Simulation summary

| Compound | Symmetry | System | lab value | Method | Result |
|---|---|---|---|---|---|
| CrTiBr6 | P-31c | element: Cr | - | PBEsol+U+V | mean Hubbard parameter U from linear-response calculations 5.67 eV; linear-response inter-site V averaged over the ligands 0.24 eV; d-projected weight at the valence-band maximum (VBM) within PBEsol+U+V 9 % |
| Cu2MgSiS4 | Pmn2_1 | - | volume = 18.83 Å³/atom (293 K, diffraction) | r2SCAN | average volume per atom 18.6 A^3/atom |
| Heusler Cu2TiIn | Fm-3m | - | - | r2SCAN | formation enthalpy -0.16 eV per atom |
| In2GeTe4 | I-4 | - | - | the RPA on a reaction (on r2SCAN's orbitals) | energy needed to release solid Te (RPA) -0.69 eV per Te atom |
| Hf5ZnSb3 | P6_3/mcm | (11-20) surface plane | - | r2SCAN | work function Φ 3.76 eV |
| 1T-ZrSe2 | P-3m1 | - | smallest direct gap = 1.61 eV, band gap = 1.1 eV (1T) | HSE06 | computed E_g (direct) 1.80 eV; computed band gap including spin-orbit coupling 0.81 eV |
| YSc(PO4)2 | I-4m2 | - | - | r2SCAN | shear modulus G 73 GPa; elastic modulus 190 GPa |
| ErHf2Sn | Cmcm | - | - | r2SCAN | crystal density 10.78 g cm⁻³; decomposition energy ΔE_d (compound minus competing phases) -42 meV per atom; N(E_F) 0.60 per eV per atom |
| AsSCl | P2_1/c | - | - | r2SCAN+rVV10 | K_0 12 GPa |
| Nb3Ni3C | Fd-3m | - | - | PBEsol | K_0 232 GPa |
| Zn3Te2S | P3m1 | - | - | r2SCAN+rVV10 | formation enthalpy -0.61 eV per atom |
| Sc2Fe3Ga4 | Cmc2_1 | - | - | r2SCAN | maximum on-site magnetic moment 2.54 μB; saturation magnetization 0.00 T; modulus of the electron spin polarization P(E_F) 0.00 %; lowest energy among non-FM spin configurations, referenced to FM -84 meV per magnetic atom |
| Cu3ScO6 | Cmmm | - | - | r2SCAN+U | crystal density 5.41 g cm⁻³; decomposition energy ΔE_d (compound minus competing phases) 123 meV per atom |
| Ca7Sb3N2 | I4/mmm | - | - | r2SCAN+rVV10 | shear modulus G 35.3 GPa; elastic modulus 88 GPa |
| Al2O3 | Pbcn | - | Al2O3 (corundum, R-3c): Young's modulus = 400 GPa; Al2O3 (α (corundum), R-3c): shear modulus = 162 GPa (ceramic, 99.9% pure) | r2SCAN | shear modulus G 164 GPa; elastic modulus 406 GPa |
| Li4BaSb2 | R-3m | - | - | r2SCAN+rVV10 | average volume per atom 24.6 A^3/atom |
| RbCu2S3 | Cmcm | - | - | r2SCAN | crystal density 3.90 g cm⁻³; decomposition energy ΔE_d (compound minus competing phases) 33 meV per atom; E_coh per atom 3.47 eV per atom; N(E_F) 0.39 per eV per atom |
| AlAsO3 | R-3 | - | - | r2SCAN | formation enthalpy -2.29 eV per atom |
| IrSbTe | P213 | (100) surface | - | r2SCAN | ionization energy 4.98 eV |
| CuAu-ordered CuInS2 | P-4m2 | - | - | the RPA on a reaction (on r2SCAN's orbitals) | RPA reaction energy for release of solid S 1.22 eV per S atom |
| LaMoN3 | R3c | - | - | HSE06 | computed E_g (direct) 2.41 eV; crystal density 7.10 g cm⁻³; decomposition energy ΔE_d (compound minus competing phases) 37 meV per atom |
| ZrMoO4 | Cmmm | - | - | r2SCAN | formation enthalpy -2.79 eV per atom |
| Co3O2F4 | P2_1/c | - | - | r2SCAN+U | shear modulus G 53 GPa; elastic modulus 142 GPa |
| Sb16Se21S3 | P-1 | - | - | r2SCAN+rVV10 | formation enthalpy -0.29 eV per atom |